Calculated properties

1. Hg4S3Se (P3m1, #156): MACE-MPA-0 (machine-learned potential) (remark: without LO-TO splitting) maximum zone-center phonon frequency (no LO-TO splitting) 258 cm^-1
2. TiSc2SrO6 (R3, #146): MACE-MPA-0 (machine-learned potential) (remark: without LO-TO splitting) maximum zone-center phonon frequency (no LO-TO splitting) 648 cm^-1
3. α-SnO (P4/nmm): optB88-vdW (remark: doubtful: the pseudopotential, basis or grid may have caused an error; without LO-TO splitting) maximum zone-center phonon frequency (no LO-TO splitting) 545 cm^-1
4. wurtzite AlN (P63mc), -2.4% biaxial strain in the (0001) plane: PBEsol+D3(BJ) (remark: without LO-TO splitting) maximum zone-center phonon frequency (no LO-TO splitting) 752 cm^-1; vs observed: AlN (F-43m): highest zone-centre phonon 646 cm⁻¹ (film, infrared spectroscopic ellipsometry)
5. BiCsO2 (C2/c, #15), lattice fixed to that of RbBiO2: PET-OMAD-S (machine-learned potential) (remark: without LO-TO splitting) maximum zone-center phonon frequency (no LO-TO splitting) 529 cm^-1
6. BiScSe2Te (R3m, #160): PET-OMat-S+D3(BJ) (machine-learned potential) (remark: without LO-TO splitting) maximum zone-center phonon frequency (no LO-TO splitting) 242 cm^-1
7. NbTaSb2 (Imm2, #44): PET-MAD-S 1.6 (machine-learned potential) (remark: without LO-TO splitting) maximum zone-center phonon frequency (no LO-TO splitting) 238 cm^-1
8. Ti2ZrPb3O9 (Cmm2, #35): DFT-PBE (remark: without LO-TO splitting) maximum zone-center phonon frequency (no LO-TO splitting) 751 cm^-1
9. Ni3VGeSi3 (Pm, #6): PET-OMat-S (machine-learned potential) (remark: without LO-TO splitting) maximum zone-center phonon frequency (no LO-TO splitting) 424 cm^-1
10. columbite-type SnO2, uniaxially strained by -2.25% along [100]: DFT-r2SCAN (remark: without LO-TO splitting) maximum zone-center phonon frequency (no LO-TO splitting) 749 cm^-1; vs observed: unstrained SnO2 (rutile, P42/mnm): highest zone-centre phonon 779.5 cm⁻¹ (powder, 80 K, Raman spectroscopy)
11. NbTaP2 (Pmm2, #25): PET-OMat-S (machine-learned potential) (remark: without LO-TO splitting) maximum zone-center phonon frequency (no LO-TO splitting) 385 cm^-1
12. RhCuAl2 (P4/mmm), -2% biaxial strain in the (001) plane: DFT-PBEsol (remark: without LO-TO splitting) maximum zone-center phonon frequency (no LO-TO splitting) 365 cm^-1
13. TiLuSi (P4/nmm, #129): DFT-r2SCAN (remark: without LO-TO splitting) maximum zone-center phonon frequency (no LO-TO splitting) 309 cm^-1
14. zinc-blende InAs (F-43m), +1.5% uniaxial strain along [111], other dimensions held: GFN1-xTB (tight binding) (remark: without LO-TO splitting) maximum zone-center phonon frequency (no LO-TO splitting) 222 cm^-1; vs observed: unstrained InAs (F-43m): highest zone-centre phonon 214.8 cm⁻¹
15. cotunnite HfO2 (Pnma), at 1.5 GPa: DFT-PBE (remark: without LO-TO splitting) maximum zone-center phonon frequency (no LO-TO splitting) 685 cm^-1; vs observed: HfO2 (P21/c) at ambient pressure: highest zone-centre phonon 773 cm⁻¹ (Raman scattering)
16. Hg5S3Se2 (Cm, #8): PET-OMat-S (machine-learned potential) (remark: without LO-TO splitting) maximum zone-center phonon frequency (no LO-TO splitting) 246 cm^-1
17. A15 Nb3Sb: DFT-r2SCAN (remark: without LO-TO splitting) maximum zone-center phonon frequency (no LO-TO splitting) 240 cm^-1; vs observed: highest zone-centre phonon 264.6 cm⁻¹ (single crystal, 33 K, Raman scattering)
18. NaCl-type GdN: DFT-PBEsol (remark: doubtful: the result may have an error that comes from the set-up or the analysis; without LO-TO splitting) maximum zone-center phonon frequency (no LO-TO splitting) 158 cm^-1
19. TaScO4 (Cmmm, #65), -1.2% equibiaxial strain in (001): DFT-PBE (remark: without LO-TO splitting) maximum zone-center phonon frequency (no LO-TO splitting) 814 cm^-1
20. hcp Y (P63/mmc), -1.2% biaxial strain in the (0001) plane: DFT-r2SCAN (remark: without LO-TO splitting) maximum zone-center phonon frequency (no LO-TO splitting) 156 cm^-1
21. Al2LiNaO4 (C2/m, #12), +2.4% [001]/[010] shear strain: DFT-PBEsol (remark: without LO-TO splitting) maximum zone-center phonon frequency (no LO-TO splitting) 689 cm^-1
22. AgF (Pm-3m, #221), +1% equibiaxial strain in (001): DFT (LDA) (remark: without LO-TO splitting) maximum zone-center phonon frequency (no LO-TO splitting) 176 cm^-1; vs observed: unstrained AgF (NaCl structure, Fm-3m): zone-centre TO phonon 5.1 THz
23. LuSi (Cmcm, #63): DFT-r2SCAN (remark: doubtful; without LO-TO splitting) maximum zone-center phonon frequency (no LO-TO splitting) 364 cm^-1
24. Ga4P3As (Amm2, #38): DFT-PBE (remark: without LO-TO splitting) maximum zone-center phonon frequency (no LO-TO splitting) 349 cm^-1
25. Al2NP (R3m, #160): SevenNet-0 (machine-learned potential) (remark: without LO-TO splitting) maximum zone-center phonon frequency (no LO-TO splitting) 574 cm^-1
26. AgLiCSe3 (Cc, #9): MACE-MPA-0 (machine-learned potential) (remark: without LO-TO splitting) maximum zone-center phonon frequency (no LO-TO splitting) 658 cm^-1
27. PtK2C2 (P-3m1, #164): DFT-PBEsol (remark: without LO-TO splitting) maximum zone-center phonon frequency (no LO-TO splitting) 1804 cm^-1; vs observed: highest zone-centre phonon 1840 cm⁻¹ (powder, Raman)
28. PbMn (Pm-3m, #221): PET-OMat-S (machine-learned potential) (remark: without LO-TO splitting) maximum zone-center phonon frequency (no LO-TO splitting) 110 cm^-1
29. sulvanite-type VCu3Te4: MACE-MPA-0+D3(BJ) (machine-learned potential) (remark: without LO-TO splitting) maximum zone-center phonon frequency (no LO-TO splitting) 263 cm^-1
30. Zr2Mg4SiGeN8 (P1, #1): SevenNet-l3i5 (machine-learned potential) (remark: without LO-TO splitting) maximum zone-center phonon frequency (no LO-TO splitting) 774 cm^-1
31. ScNbO4 (P-4m2), at 8 GPa: MACE-MPA-0 (machine-learned potential) (remark: without LO-TO splitting) maximum zone-center phonon frequency (no LO-TO splitting) 652 cm^-1
32. HfSiO4 (F-43m, #216), uniaxially strained by -3.6% along [111]: PBE+D3(BJ) (remark: without LO-TO splitting) maximum zone-center phonon frequency (no LO-TO splitting) 1070 cm^-1; vs observed: unstrained HfSiO4 (I41/amd): highest zone-centre phonon 1018 cm⁻¹ (Raman spectroscopy)